DFT results

Calculations on Pd2NiAu [R-3m] with MACE-MPA-0 (machine-learned potential) yield a G_VRH of 45.77 GPa, a VRH-averaged elastic modulus E of 125.0 GPa, an elastic tensor component C11 of 227.5 GPa, an elastic tensor component C12 of 121.2 GPa, an elastic tensor component C13 of 111.3 GPa and an elastic tensor component C33 of 247.0 GPa. With MACE-MPA-0 (machine-learned potential), we obtain for rock salt GaAs a G_VRH of 35.42 GPa, a VRH-averaged elastic modulus E of 91.71 GPa, an elastic tensor component C11 of 156.1 GPa, an elastic tensor component C12 of 33.62 GPa, an elastic tensor component C44 of 24.14 GPa and a Voigt-Reuss-Hill Poisson ratio ν_VRH of 0.295. Experimentally, GaAs (F-43m) has a shear modulus of 46.6 GPa and a Young's modulus of 116 GPa. Experimentally, GaAs (sphalerite, F-43m) has a Poisson's ratio of 0.29. Calculations on Mn2Pt6Ni [Fmmm, No. 69] with MACE-MPA-0 (machine-learned potential) (remark: not the ground state) yield a G_VRH of 75.62 GPa, a VRH-averaged elastic modulus E of 203.1 GPa, a Voigt-Reuss-Hill Poisson ratio ν_VRH of 0.343, a v_L (polycrystal) of 4.355 km/s, a transverse sound velocity v_t of the polycrystalline aggregate of 2.130 km/s and a Debye temperature from elastic wave velocities of 290.0 K. With PET-OMat-S (machine-learned potential), we obtain for Cr2SnSi3 [C2, No. 5] a G_VRH of 72.44 GPa, a VRH-averaged elastic modulus E of 188.7 GPa, a highest phonon frequency at q = 0 for the cell used in the calculation of 418.3 cm-1, a Voigt-Reuss-Hill Poisson ratio ν_VRH of 0.302, a v_L (polycrystal) of 6.431 km/s and a transverse sound velocity v_t of the polycrystalline aggregate of 3.422 km/s.